First-principles data

According to HSE06 hybrid DFT, HgMg5Se4Te2 (P3m1) has a volume of 29.2 Å³ per atom.
At the HSE06 hybrid DFT level, TlLiI2 (Cmcm) shows a volume of 37.8 Å³ per atom.
At the HISS level, AlAu2Pt (I4/mcm) shows a volume of 15.9 Å³ per atom.
According to SG4, ordered Mg0.5Hg0.5Te (P3m1) (at 4 GPa) has a volume of 31.1 Å³ per atom.
According to vdW-DF3-opt1, MoHfTa2P4 (P3m1) has a volume of 15.8 Å³ per atom.
At the PET-OMat-S (machine-learned potential) level, VW3CN3 (Pmm2) shows a volume of 10.0 Å³ per atom.
According to r2SCAN meta-GGA, Hf3Fe2Ni (P4/mmm) (+1% uniaxial strain along [100]) has a volume of 15.5 Å³ per atom.
According to optB88-vdW, SnSrP (P4/nmm) has a volume of 29.5 Å³ per atom.
At the r2SCAN meta-GGA level, InCuBr4 (I-4) shows a volume of 31.7 Å³ per atom.
At the DFT (PBEsol) level, gamma-TaNO (-2.4% biaxial strain in the (001) plane) shows a volume of 13.0 Å³ per atom. As measured, unstrained TaNO (C2/m) has a volume of 13.51 Å³/atom (diffraction).
According to MACE-MPA-0 (machine-learned potential), CuMg2Ba (R3m) has a volume of 29.9 Å³ per atom.
At the SevenNet-l3i5 (machine-learned potential) level, Ga2SeSTe (Cc) shows a volume of 28.7 Å³ per atom.